First-principles data

Ti2MoHfN4 [#119] by r2SCAN meta-GGA => calculated band gap 0.0 eV
ZrTi2C3 [#164] by DFT-LDA => density of states within about 0.2 eV of the Fermi level 0.152 states/eV per atom
C11b PdTi2, +1.5% biaxial strain in the (001) plane by revPBE => volume 17 Å³ per atom [experiment: unstrained PdTi2 (I4/mmm): volume = 16.00 Å³/atom (diffraction)]
Ru3Ti [#139] by PET-OMAD-S (machine-learned potential) => volume 14 Å³ per atom